First-principles data

HSEsol run on Hf5Sn3 (P6_3/mcm) finished: volume = 21.3 Å³ per atom [experiment: volume = 21.79 Å³/atom (diffraction)]
HSEsol run on scheelite-type CaMoO4 finished: calculated band gap = 5.03 eV [experiment: band gap = 3.79 eV (tetragonal scheelite, powder, UV-vis diffuse reflectance)]